Relaxed structures from a DFT study of interstitial Ti in HfSiO4 (I41/amd)

They can include metastable forms and reference structures, such as a clean host or a free molecule. Learned potentials proposed many of the starting structures, and made any amorphous part.

A periodic cell (Hf42O168Si42Ti, charge -1, atomic moments summing to 0.9 μB), relaxed in r2SCAN with forces of up to 0.10 eV/Å left:
253
Lattice="-13.1625 0 5.9708 -6.5812 -13.1625 0 3.2906 3.2906 14.927" pbc="T T T"
O -4.512 -8.247 0.343
Si -3.294 -4.937 0.743
O -6.617 -10.323 1.149
O -6.618 -12.711 1.155
O -10.115 -12.783 1.848
Si -7.645 -11.516 1.786
O -3.285 -6.159 1.82
O -3.291 -3.724 1.821
Si -6.584 -4.938 2.238
Hf -3.327 -1.625 2.237
O -7.798 -8.262 2.637
O -5.357 -8.246 2.641
O -5.387 -1.695 2.647
O -1.219 -1.611 2.636
O -7.797 -4.934 3.319
O -5.362 -4.938 3.308
O -11.997 -11.521 3.353
O -7.808 -11.514 3.405
Si -6.578 -8.242 3.718
Hf -9.871 -4.932 3.731
Hf -3.287 -4.917 3.721
Si -6.595 -1.664 3.73
Hf -9.933 -11.512 3.757
O -9.861 -6.999 4.143
O -3.277 -6.996 4.14
O -3.278 -2.859 4.136
O -9.877 -9.432 4.162
O -9.875 -2.86 4.169
O -3.295 -0.429 4.159
O -13.158 -9.442 4.798
O -6.56 -9.441 4.81
O -13.175 -7.013 4.82
O -6.578 -7.013 4.787
O -6.592 -2.873 4.813
O -6.576 -0.439 4.795
O 0.017 -0.43 4.81
Hf -13.102 -11.521 5.199
Hf -6.549 -11.518 5.159
Si -9.858 -8.208 5.226
Hf -13.166 -4.955 5.235
Hf -6.582 -4.94 5.224
Si -3.276 -1.652 5.225
Si -9.875 -1.63 5.239
O -17.825 -11.521 5.56
O -15.226 -11.52 5.551
O -11.038 -11.512 5.604
O -11.091 -4.934 5.647
O -8.656 -4.938 5.636
O -4.506 -4.92 5.623
O -2.073 -4.915 5.625
O -8.623 -11.512 5.66
O -15.235 -8.262 6.32
O -11.067 -8.176 6.309
O -8.64 -8.216 6.298
O -4.496 -8.211 6.301
O -4.486 -1.688 6.304
O -11.096 -1.627 6.315
O -8.655 -1.61 6.319
O -2.059 -1.645 6.301
Si -9.846 -11.512 6.718
Hf -13.126 -8.246 6.719
Hf -6.576 -8.236 6.708
Si -9.869 -4.934 6.718
Si -3.289 -4.917 6.701
Hf -13.178 -1.661 6.706
Hf -6.546 -1.632 6.714
O -12.919 -10.251 7.108
O -6.573 -10.296 7.128
O -6.579 -6.154 7.118
O -13.163 -6.149 7.135
O -13.168 -3.714 7.136
O -6.586 -3.722 7.128
O -6.338 0.378 7.104
O 0.007 0.421 7.129
Si -15.389 -11.519 7.17
Ti -18.098 -11.518 7.464
O -16.417 -10.324 7.802
O -9.876 -10.29 7.789
O -9.862 -6.142 7.805
O -3.288 -6.137 7.767
O -9.864 -3.712 7.792
O -3.283 -3.711 7.792
O -3.297 0.427 7.787
O -9.836 0.45 7.807
Si -13.331 -11.518 8.151
Si -6.599 -11.519 8.199
Hf -16.437 -8.212 8.221
Hf -9.868 -8.224 8.208
Hf -3.277 -8.213 8.183
Si -13.16 -4.935 8.213
Si -6.582 -4.939 8.201
Hf -9.859 -1.661 8.228
Hf -3.288 -1.636 8.208
O -14.363 -8.269 8.632
O -11.928 -8.182 8.643
O -7.795 -8.225 8.606
O -5.36 -8.22 8.613
O -5.349 -1.685 8.638
O -11.941 -1.627 8.613
O -7.784 -1.6 8.629
O -1.216 -1.648 8.624
O -12.013 -11.517 9.269
O -14.378 -4.933 9.286
O -11.94 -4.927 9.287
O -7.799 -4.935 9.281
O -5.363 -4.938 9.275
O -1.241 1.639 9.273
O 1.2 1.64 9.287
O -18.372 -11.515 9.367
O -14.341 -11.514 9.536
Hf -9.948 -11.514 9.67
Si -13.145 -8.223 9.719
Si -6.582 -8.226 9.686
Hf -9.868 -4.947 9.707
Hf -3.289 -4.911 9.676
Si -0.003 -1.654 9.706
Si -13.162 -1.629 9.69
Si -6.566 -1.643 9.713
Hf -16.41 -11.522 9.949
O -3.276 -6.987 10.042
O -16.427 -9.425 10.147
O -9.882 -9.44 10.113
O -9.859 -7.01 10.122
O -9.867 -2.873 10.117
O -3.279 -2.852 10.113
O -3.303 -0.424 10.112
O -9.85 -0.453 10.153
O -13.131 -9.418 10.822
O -6.6 -9.45 10.752
O -13.173 -6.991 10.78
O -6.604 -7 10.752
O -13.162 -2.856 10.761
O -6.597 -2.871 10.778
O -6.552 -0.45 10.818
O -0.002 -0.439 10.784
Si -3.289 -8.211 11.091
Si -16.436 -8.199 11.204
Si -9.885 -8.23 11.199
Hf -13.161 -4.927 11.195
Hf -6.585 -4.936 11.189
Si -9.864 -1.675 11.219
Si -3.289 -1.637 11.193
Hf -6.541 1.648 11.222
Hf -0.027 1.641 11.172
O -11.089 -4.944 11.609
O -8.661 -4.929 11.605
O -4.509 -4.917 11.583
O -2.078 -4.92 11.594
O -2.075 1.635 11.599
O 2.064 1.63 11.595
O -4.488 1.653 11.6
O -17.655 -11.532 11.709
O -15.222 -11.535 11.752
O -4.521 -8.21 12.13
O -15.226 -8.211 12.287
O -11.087 -8.215 12.284
O -8.674 -8.235 12.283
O -11.084 -1.661 12.289
O -8.653 -1.664 12.3
O -4.502 -1.653 12.278
O -2.074 -1.638 12.274
Hf -13.135 -8.223 12.71
Hf -6.621 -8.23 12.661
Si -9.873 -4.945 12.69
Si -3.298 -4.907 12.664
Hf -0.002 -1.654 12.688
Hf -13.158 -1.636 12.687
Hf -6.577 -1.646 12.694
Si -3.277 1.648 12.685
Si -9.873 1.629 12.792
O -13.143 -10.294 13.131
O -6.612 -10.327 13.061
O -13.161 -6.143 13.098
O -6.61 -6.131 13.065
O -13.159 -3.714 13.094
O -6.565 -3.711 13.104
O -6.559 0.418 13.13
O 0.01 0.409 13.103
O -3.313 -6.129 13.73
O -16.465 -10.296 13.814
O -9.862 -10.304 13.771
O -9.859 -6.157 13.771
O -9.884 -3.73 13.77
O -3.295 -3.709 13.766
O -9.886 0.406 13.841
O -3.302 0.428 13.761
Hf -3.333 -8.222 13.934
Hf -9.795 -8.229 14.213
Si -13.159 -4.928 14.177
Si -6.596 -4.939 14.17
Hf -9.873 -1.67 14.206
Hf -3.295 -1.635 14.175
Si -6.58 1.643 14.196
Si -0.017 1.642 14.164
O -5.402 -8.229 14.347
O -14.362 -8.222 14.596
O -11.921 -8.221 14.61
O -7.73 -8.226 14.614
O -11.946 -1.655 14.603
O -1.222 -1.655 14.596
O -7.799 -1.644 14.607
O -5.363 -1.647 14.602
O -7.814 -4.896 15.245
O -1.234 1.602 15.24
O -5.378 -4.982 15.254
O -14.379 -4.926 15.251
O -11.946 -4.934 15.259
O -7.802 1.637 15.27
O -5.367 1.642 15.277
O 1.2 1.688 15.252
Si -13.144 -8.225 15.684
Si -6.413 -8.225 15.733
Hf -9.874 -4.946 15.675
Hf -3.304 -4.921 15.656
Si -6.58 -1.643 15.682
Hf -9.885 1.63 15.699
Hf -3.295 1.643 15.675
O -16.44 -9.448 16.039
O -9.867 -9.454 16.094
O -9.865 -7.008 16.096
O -9.879 -2.87 16.091
O -3.298 -2.87 16.091
O -9.874 -0.446 16.115
O -3.3 -0.439 16.078
O -13.171 -9.448 16.756
O -13.169 -7.002 16.754
O -6.824 -6.959 16.779
O -13.166 -2.868 16.76
O -6.575 -2.86 16.755
O -6.583 -0.428 16.765
Si -9.897 -8.231 17.165
Hf -13.167 -4.946 17.167
Hf -6.616 -4.95 17.17
Si -9.873 -1.665 17.182
Hf -6.587 1.655 17.174
O -11.103 -4.936 17.583
O -8.676 -4.894 17.58
O -8.666 1.628 17.582
O -4.522 1.635 17.585
O -15.251 -8.212 18.145
O -11.121 -8.23 18.223
O -11.09 -1.667 18.258
O -8.657 -1.661 18.26
Si -9.89 1.617 18.649
Hf -13.195 -8.226 18.724
Si -9.887 -4.929 18.659
O -13.181 -6.152 19.073
O -13.163 -3.726 19.093
O -6.603 2.859 19.073
O -9.886 0.415 19.743
O -9.899 2.844 19.707
Si -13.163 -4.952 20.164
O -11.947 -1.648 20.568

A periodic cell (Hf42O168Si42Ti, charge +1, atomic moments summing to 0.9 μB), relaxed in r2SCAN:
253
Lattice="-13.1625 0 5.9708 -6.5812 -13.1625 0 3.2906 3.2906 14.927" pbc="T T T"
O -4.512 -8.229 0.342
Si -3.295 -4.922 0.746
O -6.686 -10.247 1.139
O -6.961 -12.682 1.182
O -9.884 -12.718 1.831
O -3.29 -6.137 1.827
O -3.307 -3.711 1.829
Si -6.76 -11.424 2.229
Si -6.586 -4.921 2.248
Hf -3.326 -1.64 2.237
O -5.368 -8.226 2.648
O -7.804 -8.22 2.664
O -1.25 -1.688 2.662
O -5.382 -1.632 2.656
O -11.956 -11.511 3.313
O -7.803 -4.93 3.326
O -5.369 -4.935 3.326
O -7.824 -11.412 3.414
Hf -9.908 -11.509 3.749
Si -6.579 -8.229 3.736
Hf -9.876 -4.944 3.736
Hf -3.295 -4.922 3.738
Si -6.593 -1.643 3.739
O -9.89 -9.446 4.148
O -9.877 -7.014 4.148
O -3.298 -7.003 4.148
O -9.883 -2.862 4.142
O -3.304 -2.855 4.148
O -3.288 -0.417 4.149
O -6.537 -9.467 4.796
O -13.154 -9.448 4.806
O -13.166 -7.017 4.81
O -6.583 -7.02 4.822
O -6.573 -2.861 4.815
O -6.589 -0.422 4.814
O -0.019 -0.408 4.788
Hf -13.134 -11.514 5.209
Si -9.876 -8.231 5.228
Hf -13.166 -4.955 5.221
Hf -6.581 -4.935 5.23
Si -9.843 -1.658 5.227
Si -3.284 -1.638 5.225
Hf -6.621 -11.52 5.283
O -15.212 -11.415 5.546
O -11.088 -11.516 5.644
O -11.09 -4.95 5.636
O -8.657 -4.946 5.64
O -4.507 -4.939 5.642
O -2.075 -4.932 5.64
O -8.664 -11.522 5.675
O -17.695 -11.641 5.895
O -15.24 -8.224 6.297
O -11.09 -8.237 6.309
O -8.651 -8.248 6.297
O -4.514 -8.214 6.313
O -11.084 -1.655 6.299
O -8.627 -1.694 6.3
O -4.495 -1.636 6.307
O -2.062 -1.642 6.299
Si -9.883 -11.523 6.741
Si -16.277 -11.425 6.73
Hf -13.163 -8.233 6.717
Hf -6.582 -8.217 6.724
Si -9.874 -4.967 6.717
Si -3.29 -4.936 6.722
Hf -13.282 -1.73 6.686
Hf -6.551 -1.649 6.726
O -13.174 -10.306 7.132
O -6.584 -10.307 7.135
O -13.167 -6.181 7.134
O -6.584 -6.154 7.136
O -13.166 -3.769 7.119
O -6.566 -3.723 7.132
O -6.577 0.435 7.13
O 0.002 0.433 7.135
Ti -11.521 0.082 7.445
O -9.881 -10.305 7.81
O -16.354 -10.249 7.821
O -9.872 -6.183 7.793
O -3.291 -6.151 7.805
O -9.874 -3.768 7.812
O -3.284 -3.72 7.8
O -3.293 0.421 7.809
O -9.501 0.476 7.772
Si -13.14 -11.518 8.217
Hf -16.451 -8.182 8.219
Hf -9.877 -8.238 8.215
Hf -3.295 -8.22 8.216
Si -13.166 -4.967 8.214
Si -6.578 -4.936 8.216
Hf -9.76 -1.727 8.248
Hf -3.268 -1.65 8.215
Si -0.003 1.645 8.226
O -14.383 -8.223 8.63
O -11.95 -8.239 8.627
O -7.797 -8.232 8.623
O -5.364 -8.225 8.631
O -7.717 -1.657 8.627
O -11.956 -1.643 8.627
O -5.315 -1.642 8.634
O -1.201 -1.645 8.621
O -18.493 -11.651 9.007
O -14.334 -11.484 9.332
O -11.927 -11.521 9.292
O -11.95 -4.952 9.293
O -14.383 -4.941 9.292
O -7.795 -4.936 9.295
O -5.362 -4.939 9.295
O -1.219 1.644 9.297
O 1.214 1.65 9.298
Hf -16.375 -11.488 9.716
Si -13.164 -8.228 9.707
Si -6.584 -8.226 9.705
Hf -9.872 -4.954 9.707
Hf -3.291 -4.932 9.708
Si -13.193 -1.651 9.704
Si -6.523 -1.644 9.718
Si 0.012 -1.644 9.705
Hf -3.288 1.64 9.716
O -16.471 -9.436 10.127
O -9.875 -9.448 10.123
O -9.877 -7.017 10.116
O -3.267 -7.009 10.136
O -9.842 -2.871 10.139
O -3.275 -2.864 10.123
O -9.864 -0.423 10.098
O -3.272 -0.43 10.126
O -13.161 -9.44 10.793
O -6.585 -9.441 10.786
O -13.168 -7.011 10.786
O -6.584 -7.01 10.786
O -13.153 -2.857 10.787
O -6.552 -2.858 10.796
O -6.556 -0.424 10.791
O 0.008 -0.428 10.783
Si -16.462 -8.214 11.204
Si -9.885 -8.23 11.197
Si -3.267 -8.225 11.213
Hf -13.163 -4.941 11.195
Hf -6.584 -4.932 11.199
Si -9.866 -1.633 11.196
Si -3.282 -1.647 11.202
Hf -0.008 1.646 11.202
Hf -6.565 1.65 11.21
O -17.684 -11.516 11.553
O -15.254 -11.506 11.607
O -11.091 -4.935 11.607
O -8.657 -4.942 11.609
O -4.508 -4.932 11.613
O -2.073 -4.927 11.609
O -4.509 1.645 11.612
O -2.081 1.649 11.615
O 2.068 1.666 11.612
O -15.244 -8.223 12.278
O -11.1 -8.223 12.276
O -8.67 -8.223 12.276
O -4.5 -8.222 12.282
O -11.09 -1.63 12.265
O -8.652 -1.624 12.276
O -4.5 -1.643 12.281
O -2.069 -1.646 12.284
Si -16.487 -11.51 12.676
Hf -13.17 -8.223 12.685
Hf -6.61 -8.217 12.677
Si -9.875 -4.931 12.687
Si -3.289 -4.923 12.686
Hf -13.155 -1.656 12.693
Hf -6.576 -1.644 12.694
Hf -0.001 -1.646 12.69
Si -3.297 1.65 12.694
O -13.173 -10.299 13.105
O -6.61 -10.294 13.1
O -13.168 -6.151 13.102
O -6.591 -6.144 13.098
O -13.16 -3.719 13.102
O -6.589 -3.713 13.103
O -6.592 0.433 13.104
O -0.032 0.433 13.095
O -16.487 -10.295 13.759
O -9.896 -10.295 13.767
O -9.882 -6.145 13.768
O -3.284 -6.144 13.762
O -9.874 -3.711 13.763
O -3.289 -3.712 13.772
O -9.902 0.437 13.756
O -3.306 0.433 13.771
Hf -9.888 -8.22 14.174
Hf -3.381 -8.196 14.171
Si -13.164 -4.936 14.182
Si -6.589 -4.929 14.181
Hf -9.868 -1.64 14.179
Hf -3.292 -1.632 14.183
Si -6.599 1.648 14.184
Si -0.064 1.649 14.172
O -14.386 -8.23 14.592
O -11.955 -8.225 14.595
O -7.829 -8.224 14.595
O -5.421 -8.187 14.554
O -11.939 -1.644 14.591
O -7.8 -1.64 14.597
O -5.367 -1.641 14.597
O -1.221 -1.641 14.596
O -14.377 -4.936 15.265
O -11.95 -4.936 15.264
O -7.803 -4.934 15.262
O -5.371 -4.92 15.26
O -7.816 1.647 15.262
O -5.388 1.648 15.269
O 1.13 1.638 15.263
O -1.272 1.655 15.256
Si -13.171 -8.228 15.668
Si -6.614 -8.218 15.67
Hf -9.875 -4.929 15.67
Hf -3.301 -4.89 15.671
Si -6.584 -1.643 15.676
Hf -9.882 1.649 15.677
Hf -3.319 1.651 15.678
O -16.432 -9.44 16.101
O -9.879 -9.441 16.078
O -9.872 -7.002 16.078
O -9.874 -2.857 16.084
O -3.296 -2.844 16.093
O -9.873 -0.421 16.088
O -3.3 -0.417 16.094
O -13.175 -9.442 16.757
O -13.17 -7.016 16.756
O -6.581 -7.006 16.753
O -13.159 -2.861 16.754
O -6.584 -2.858 16.758
O -6.588 -0.427 16.755
Si -9.873 -8.222 17.145
Hf -13.168 -4.928 17.164
Hf -6.588 -4.928 17.168
Si -9.874 -1.642 17.166
Hf -6.592 1.635 17.168
O -11.099 -4.948 17.585
O -8.662 -4.934 17.575
O -4.524 1.65 17.591
O -8.657 1.658 17.594
O -11.091 -8.231 18.214
O -11.092 -1.653 18.244
O -8.659 -1.645 18.247
O -15.233 -8.23 18.306
Hf -13.134 -8.231 18.608
Si -9.875 -4.94 18.655
Si -9.88 1.656 18.664
O -13.21 -6.177 19.091
O -13.169 -3.729 19.067
O -6.566 2.878 19.102
O -9.909 0.418 19.719
O -9.88 2.867 19.76
Si -13.173 -4.939 20.152
O -11.953 -1.643 20.562

A periodic cell (Hf42O168Si42Ti, charge +3, atomic moments summing to 0.9 μB), relaxed in r2SCAN:
253
Lattice="-13.1625 0 5.9708 -6.5812 -13.1625 0 3.2906 3.2906 14.927" pbc="T T T"
O -4.506 -8.246 0.343
Si -3.29 -4.922 0.741
O -6.714 -10.26 1.115
O -6.861 -12.724 1.195
O -9.858 -12.733 1.823
O -3.286 -6.136 1.823
O -3.298 -3.708 1.825
Si -6.777 -11.4 2.224
Si -6.583 -4.919 2.248
Hf -3.35 -1.648 2.254
O -5.366 -8.246 2.643
O -1.218 -1.698 2.63
O -7.799 -8.229 2.661
O -5.386 -1.634 2.661
O -11.946 -11.525 3.311
O -7.799 -4.926 3.329
O -5.366 -4.932 3.325
O -7.813 -11.428 3.414
Hf -9.913 -11.506 3.746
Si -6.576 -8.237 3.734
Hf -9.871 -4.945 3.738
Hf -3.294 -4.925 3.737
Si -6.602 -1.648 3.736
O -9.885 -9.449 4.146
O -9.876 -7.013 4.147
O -3.299 -7.003 4.139
O -3.291 -2.851 4.139
O -3.271 -0.422 4.141
O -9.919 -2.847 4.174
O -13.153 -9.461 4.804
O -6.53 -9.483 4.788
O -13.165 -7.034 4.805
O -6.579 -7.028 4.819
O -6.578 -2.861 4.818
O -6.6 -0.43 4.816
O -0.023 -0.386 4.782
Hf -13.126 -11.519 5.206
Si -9.874 -8.232 5.225
Hf -13.164 -4.995 5.198
Hf -6.574 -4.945 5.227
Si -9.849 -1.622 5.225
Si -3.267 -1.64 5.223
Hf -6.644 -11.511 5.325
O -15.224 -11.432 5.54
O -11.093 -11.53 5.643
O -11.096 -4.949 5.642
O -8.655 -4.944 5.639
O -4.503 -4.935 5.637
O -2.072 -4.928 5.631
O -8.675 -11.523 5.673
O -17.729 -11.701 6.002
O -15.237 -8.234 6.294
O -11.089 -8.238 6.306
O -8.649 -8.25 6.295
O -4.516 -8.212 6.311
O -8.652 -1.702 6.326
O -4.485 -1.637 6.296
O -2.046 -1.646 6.292
O -11.108 -1.503 6.315
Hf -13.371 -1.805 6.646
Si -9.893 -11.53 6.744
Si -16.259 -11.403 6.731
Hf -13.159 -8.243 6.718
Hf -6.582 -8.211 6.728
Si -9.873 -4.979 6.709
Si -3.285 -4.936 6.717
Hf -6.519 -1.661 6.704
O -13.177 -10.321 7.128
O -6.588 -10.309 7.142
O -13.166 -6.174 7.12
O -6.583 -6.152 7.13
O -13.149 -3.753 7.131
O -6.568 -3.721 7.131
O -6.599 0.418 7.133
O 0.003 0.434 7.141
Ti -11.518 0.138 7.466
O -16.323 -10.263 7.84
O -9.886 -10.311 7.807
O -9.868 -6.176 7.8
O -3.288 -6.151 7.8
O -9.884 -3.752 7.793
O -3.28 -3.719 7.795
O -9.592 0.436 7.761
O -3.294 0.413 7.807
Si -13.135 -11.53 8.216
Hf -16.446 -8.17 8.212
Hf -9.874 -8.249 8.208
Hf -3.296 -8.217 8.211
Si -13.16 -4.979 8.216
Si -6.575 -4.938 8.214
Hf -3.253 -1.656 8.218
Si -0.003 1.644 8.236
Hf -9.66 -1.806 8.281
O -14.381 -8.224 8.623
O -11.949 -8.242 8.619
O -7.797 -8.232 8.619
O -5.364 -8.225 8.629
O -7.706 -1.684 8.64
O -5.312 -1.645 8.619
O -1.19 -1.649 8.617
O -11.925 -1.504 8.613
O -18.47 -11.698 8.927
O -14.342 -11.515 9.321
O -11.929 -11.527 9.293
O -11.937 -4.95 9.281
O -14.378 -4.94 9.285
O -7.801 -4.927 9.285
O -5.362 -4.943 9.294
O -1.221 1.64 9.3
O 1.215 1.649 9.303
Si -13.163 -8.231 9.701
Si -6.584 -8.227 9.703
Hf -9.865 -4.993 9.723
Hf -3.286 -4.932 9.701
Si -6.488 -1.651 9.729
Si -13.184 -1.622 9.702
Si 0.022 -1.645 9.702
Hf -3.287 1.632 9.715
Hf -16.342 -11.462 9.764
O -9.874 -9.457 10.116
O -16.473 -9.433 10.131
O -9.876 -7.029 10.114
O -3.255 -7.009 10.131
O -9.829 -2.869 10.121
O -3.274 -2.865 10.118
O -9.837 -0.435 10.077
O -3.27 -0.436 10.123
O -13.167 -9.446 10.783
O -6.585 -9.442 10.786
O -13.162 -7.011 10.776
O -6.59 -7.012 10.785
O -6.538 -2.866 10.796
O -13.116 -2.847 10.753
O -6.547 -0.425 10.786
O 0.017 -0.43 10.781
Si -16.465 -8.206 11.205
Si -9.886 -8.245 11.193
Si -3.259 -8.227 11.202
Hf -13.16 -4.944 11.189
Hf -6.573 -4.938 11.2
Si -3.277 -1.651 11.201
Si -9.853 -1.631 11.198
Hf -6.549 1.648 11.217
Hf -0.013 1.643 11.198
O -17.68 -11.523 11.539
O -15.253 -11.504 11.613
O -11.082 -4.937 11.596
O -8.653 -4.949 11.603
O -4.502 -4.934 11.609
O -2.065 -4.923 11.602
O -4.505 1.641 11.61
O -2.079 1.646 11.614
O 2.065 1.66 11.614
O -11.085 -1.627 12.25
O -15.244 -8.22 12.272
O -11.1 -8.232 12.269
O -8.671 -8.23 12.272
O -4.499 -8.219 12.271
O -2.064 -1.651 12.282
O -8.64 -1.628 12.272
O -4.494 -1.645 12.282
Si -16.492 -11.513 12.682
Hf -13.169 -8.223 12.676
Hf -6.622 -8.22 12.667
Si -9.869 -4.934 12.685
Si -3.281 -4.915 12.677
Hf -13.144 -1.659 12.695
Hf -0.002 -1.655 12.685
Hf -6.563 -1.648 12.701
Si -3.294 1.646 12.693
O -13.172 -10.301 13.101
O -6.612 -10.296 13.101
O -6.58 -6.153 13.101
O -13.162 -6.148 13.09
O -13.153 -3.719 13.084
O -6.586 -3.719 13.101
O -6.591 0.432 13.1
O -0.038 0.424 13.092
O -16.496 -10.296 13.757
O -9.893 -10.299 13.765
O -9.878 -6.148 13.763
O -3.273 -6.144 13.751
O -9.868 -3.71 13.756
O -3.283 -3.714 13.774
O -9.905 0.432 13.754
O -3.301 0.431 13.771
Hf -3.407 -8.171 14.119
Hf -9.886 -8.223 14.168
Si -13.158 -4.934 14.172
Si -6.584 -4.934 14.18
Hf -9.858 -1.645 14.179
Hf -3.287 -1.631 14.181
Si -6.601 1.646 14.181
Si -0.09 1.641 14.158
O -14.387 -8.23 14.577
O -11.949 -8.226 14.581
O -7.82 -8.229 14.588
O -5.406 -8.219 14.563
O -11.931 -1.646 14.583
O -7.793 -1.637 14.598
O -5.361 -1.639 14.6
O -1.213 -1.644 14.593
O 1.128 1.611 15.245
O -14.373 -4.932 15.255
O -11.945 -4.931 15.254
O -7.796 -4.937 15.262
O -5.365 -4.924 15.259
O -7.817 1.644 15.263
O -5.392 1.644 15.268
O -1.268 1.653 15.266
Si -13.168 -8.229 15.642
Si -6.614 -8.226 15.667
Hf -9.87 -4.933 15.663
Hf -3.301 -4.876 15.669
Si -6.578 -1.642 15.68
Hf -9.883 1.647 15.674
Hf -3.328 1.648 15.67
O -16.426 -9.445 16.099
O -9.873 -9.448 16.075
O -9.861 -7.007 16.072
O -9.868 -2.86 16.08
O -3.29 -2.845 16.095
O -9.868 -0.422 16.089
O -3.296 -0.417 16.094
O -13.17 -9.439 16.739
O -13.163 -7.02 16.738
O -6.572 -7.018 16.753
O -13.149 -2.862 16.751
O -6.579 -2.857 16.762
O -6.586 -0.427 16.768
Si -9.855 -8.227 17.135
Hf -13.165 -4.921 17.149
Hf -6.587 -4.928 17.163
Si -9.87 -1.647 17.16
Hf -6.596 1.633 17.16
O -11.098 -4.961 17.579
O -8.658 -4.944 17.571
O -4.534 1.644 17.593
O -8.656 1.663 17.602
O -11.072 -8.231 18.207
O -11.085 -1.66 18.245
O -15.232 -8.237 18.316
O -8.658 -1.649 18.25
Hf -13.104 -8.22 18.555
Si -9.874 -4.957 18.647
Si -9.884 1.659 18.658
O -13.215 -6.195 19.094
O -13.163 -3.738 19.064
O -6.557 2.904 19.1
O -9.909 0.42 19.732
O -9.904 2.854 19.778
Si -13.17 -4.948 20.147
O -11.939 -1.634 20.565

A periodic cell (Hf16O64Si16Ti, charge +4), relaxed in r2SCAN with forces of up to 0.10 eV/Å left:
97
Lattice="6.5812 -6.5812 5.9708 6.5812 6.5812 5.9708 -6.5812 -6.5812 5.9708" pbc="T T T"
O 1.182 -1.685 2.626
O -1.249 -1.673 2.688
Si 0.001 -1.65 3.761
Hf 3.281 1.715 3.875
O 3.259 -0.418 4.067
O 3.298 -2.861 4.151
O 0.001 -2.867 4.826
O -0.005 -0.427 4.821
Si 3.273 -1.606 5.194
Hf 0.006 -4.933 5.252
O 4.458 -4.992 5.637
O 2.045 -4.943 5.631
O -2.069 -4.781 5.61
O -4.518 -4.731 5.692
O 2.068 1.627 5.683
O 4.491 1.618 5.691
O 2.067 -1.617 6.284
O 4.49 -1.604 6.278
Si 3.236 -4.961 6.719
Si -3.177 -4.752 6.743
Hf -0.02 -1.636 6.724
Hf 6.576 -1.613 6.752
Si 3.273 1.617 6.773
Hf 6.365 4.701 6.84
O 6.787 -6.174 7.102
O -0.047 -6.135 7.133
O 6.498 -3.735 7.109
O 6.591 0.397 7.136
O -0.03 -3.696 7.161
O 6.528 2.776 7.165
O -3.499 -6.243 7.406
O 3.247 -6.157 7.812
O 3.28 -3.731 7.756
O 3.297 2.872 7.816
O -3.226 -3.72 7.927
O 3.259 0.429 7.9
Hf 3.278 -1.703 8.096
Hf 3.219 -8.195 8.248
Si -0.032 -4.924 8.224
Si 6.61 -4.915 8.226
Si 6.559 1.559 8.246
Hf -3.266 -8.329 8.275
O -1.245 -8.163 8.632
O 1.187 -8.195 8.631
O 7.769 -1.661 8.635
O 5.315 -1.597 8.641
O 1.248 -1.668 8.652
O -1.217 -1.567 8.684
O 5.367 -5.014 9.249
O -1.266 -4.978 9.296
O 1.188 -4.911 9.302
O 7.832 -4.911 9.286
O 5.338 1.594 9.303
O 7.769 1.621 9.309
Si -0.025 -8.127 9.69
Hf 3.28 -4.969 9.685
Si 0.023 -1.667 9.708
Si 6.549 -1.65 9.713
Hf 9.799 1.625 9.689
Hf 3.319 1.763 9.659
O 3.358 -2.862 10.012
O 3.255 -9.405 10.116
O 3.261 -6.999 10.14
O 9.832 -0.413 10.124
O 9.861 -2.839 10.182
O 3.082 -0.343 10.515
O -0.062 -9.343 10.773
O 0.01 -6.966 10.802
O 6.551 -2.879 10.775
O -0.086 -2.84 10.829
O 0.198 -0.403 10.826
O 6.532 -0.44 10.805
Hf -0.222 -11.266 11.098
Si 3.274 -8.206 11.228
Hf -0.002 -4.957 11.187
Hf 6.562 -4.939 11.214
Si 3.403 -1.832 11.197
Si 9.82 -1.608 11.219
O 2.06 -4.892 11.604
O 4.49 -4.922 11.601
Ti 1.748 0.005 11.932
O 2.061 -1.84 12.24
O 2.058 -8.263 12.303
O 4.488 -8.233 12.308
O 4.513 -1.796 12.326
O 8.628 -1.627 12.306
O 11.042 -1.579 12.302
Si 3.275 -4.949 12.68
Hf 6.588 -1.642 12.686
O 6.578 -6.148 13.12
O 6.587 -3.707 13.112
O 3.262 -6.155 13.768
O 3.252 -3.747 13.791
Hf 3.279 -8.187 14.221
Si 6.583 -4.924 14.178
O 5.33 -4.895 15.248
O 7.762 -4.89 15.316
